Simulation summary

Task: estimate the WC result for La2WS6 [R-3].
Answer: calculated band gap 0.00 eV

Task: estimate the PET-OMat-S (machine-learned potential) result for Co7Cu3 [Amm2] (-1% uniaxial strain along [010]).
Answer: energy relative to the unstrained cell 0.802 meV/atom and uniaxial stress, positive in tension -2.370 GPa

Q: What does PET-OMAD-S+D3(BJ) (machine-learned potential) give for In2PCl [R3m]?
A: The volume is 28.4 Å³ per atom.

Q: What does MACE-MPA-0 (machine-learned potential) give for LiLaSn2O6 [P4/mmm]?
A: The bulk modulus is 151 GPa.

Q: What does GFN1-xTB (tight binding) give for Al3PAs2 [Cmc2_1] (+3% uniaxial strain along [010], other dimensions held)?
A: The energy relative to the unstrained cell is 6.604 meV/atom and the uniaxial stress, positive in tension is 3.205 GPa.

Task: estimate the PET-OMat-S (machine-learned potential) result for Ga2SbPAs2 [I-4m2].
Answer: formation energy -0.03 eV per atom

Q: What does LDA give for MoZrN2 [P-6m2] (on the lattice of HfZrN2)?
A: The density of states within about 0.2 eV of the Fermi level is 0.670 states/eV per atom.

Q: What does PET-MAD-S 1.6 (machine-learned potential) give for TiNbCN [P4/mmm]?
A: The bulk modulus is 253 GPa.

Task: estimate the Stillinger-Weber (force field) result for HgZn3Se2Te2 [P3m1].
Answer: shear modulus (Hill average) 23.00 GPa, Young's modulus (Hill average) 61.52 GPa, elastic constant C11 101.5 GPa, elastic constant C12 51.69 GPa, elastic constant C13 43.09 GPa and elastic constant C33 90.86 GPa

Q: What does PBEsol give for a sheet of HfZr2S6 (+3% uniaxial strain in its plane, at right angles to a shortest lattice vector)?
A: The electron affinity is 5.28 eV.

Task: estimate the LDA result for Sr2CdInBi4 [I-4m2].
Answer: formation energy -0.49 eV per atom

Task: estimate the PBEsol result for MgCaO2 [R-3m] (+1% biaxial strain in the (11-20) plane).
Answer: volume 11.6 Å³ per atom

Q: What does PET-MAD-S 1.6 (machine-learned potential) give for InAlAsSb [Pmm2] (-1.2% biaxial strain in the (001) plane)?
A: The energy relative to the unstrained cell is 1.959 meV/atom and the mean in-plane stress, positive in tension is -0.921 GPa.

Q: What does HSE06@PBE give for cubic magnesium dioxide (+1% biaxial strain in the (110) plane, other dimensions held)?
A: The calculated band gap is 6.49 eV.
In experiments on MgO2 (Pa-3), the optical gap is 4.41 eV (nanostructure, UV-Vis absorption).

Q: What does PET-OMat-S (machine-learned potential) give for MgCdS2 [P3m1]?
A: The volume is 24.6 Å³ per atom.

Task: estimate the LDA result for MnFe2 [P-3m1] (-4.5% biaxial strain in the (0001) plane, other dimensions held).
Answer: lowest optical phonon at the zone centre (negative if imaginary) 181.0 cm⁻¹

Q: What does PBEsol give for GeSiO4 [C222_1] (+1% biaxial strain in the (010) plane)?
A: The volume is 14.8 Å³ per atom.

Task: estimate the MACE-MPA-0 (machine-learned potential) result for RuCo3Cu2 [Pmmm].
Answer: bulk modulus 196 GPa

Task: estimate the RPBE result for bilayer Ruddlesden-Popper Sr3Mo2O7 (+2% biaxial strain in the (001) plane).
Answer: volume 14.5 Å³ per atom

Q: What does PBE give for PtNi3Ge2Si2 [Pm] (at 6 GPa)?
A: The density of states within about 0.2 eV of the Fermi level is 0.313 states/eV per atom.

Task: estimate the PBE+D3(BJ) result for Ta3ReS8 [P-6m2] (at 1.5 GPa).
Answer: volume 17.9 Å³ per atom

Task: estimate the PBEsol result for InGaN2 [R3m] (+2.25% biaxial strain in the (0001) plane).
Answer: energy relative to the unstrained cell 12.29 meV/atom and mean in-plane stress, positive in tension 6.495 GPa

Task: estimate the PBE result for Sc3InO6 [R3] (-2.4% uniaxial strain along [0001]).
Answer: volume 12.1 Å³ per atom

Task: estimate the PBEsol result for Mg14SnSb [Amm2] (-1.6% biaxial strain in the (001) plane).
Answer: lattice constant a 9.920 Å, lattice constant b 6.689 Å, lattice constant c 10.73 Å, density 2.708 g/cm³, mean distance to the nearest neighbour 3.083 Å and shortest distance from Sn to its first shell of neighbours 3.089 Å